Experiment gives Zr0.5Ti0.5Se2 (P2/m) a volume of 23.13 Å³/atom (diffraction). At the rVV10 level, ordered Zr0.5Ti0.5Se2 (space group P2/m) shows a volume of 24.3 Å³/atom.
According to GGA-PBEsol, PbZnSe2 (space group R-3m) (at 1.5 GPa) has a DOS near EF (about ±0.2 eV) of 0.067 states/eV per atom.
At the r²SCAN level, cubic Laves phase UAl2 shows a total magnetic moment per atom of 0.99 μB/atom.
At the GGA-PBEsol level, SrAsP2 (space group P-1) (remark: without LO-TO splitting) shows a highest optical phonon frequency at Γ of 437 cm⁻¹.
According to PET-OMAD-S+D3(BJ) (machine-learned potential), SbIn3S4Te2 (space group Cm) (-1.6% uniaxial strain along [001]) has a volume of 28.7 Å³/atom.
At the HSE level, RhPtAgAl (space group F-43m) (at 15 GPa) shows a DOS near EF (about ±0.2 eV) of 0.361 states/eV per atom and an average Fermi velocity of 6.876 10⁵ m/s.
According to SevenNet-l3i5 (machine-learned potential), double perovskite Ba2CdWO6 (space group Fm-3m) (at 12 GPa) has a volume of 14.1 Å³/atom.
At the PET-OMat-S (machine-learned potential) level, Cr4SiN3 (space group P63/mmc) (remark: not the ground state) shows a lowest optical-branch frequency at the BZ center (negative for an imaginary mode) of 44.10 cm⁻¹.
At the GGA-PBEsol level, In3AlN3As (space group Pm) shows a theoretical energy gap of 0.00 eV.
According to evGW@r²SCAN, Mg5BeNiO8 (space group Immm) has a theoretical minimum vertical band gap of 5.398 eV.
At the GGA-PBEsol level, ordered CaAl1.5Ga2.5 (space group Amm2) (+2% biaxial strain in the (010) plane) (remark: doubtful) shows an E_strain of 5.695 meV per atom.
According to vdW-DF, NbRu4Al3 (space group I4/mmm) (remark: doubtful: it includes the strain energy of another functional's geometry) has a formation energy per atom of -0.61 eV atom⁻¹.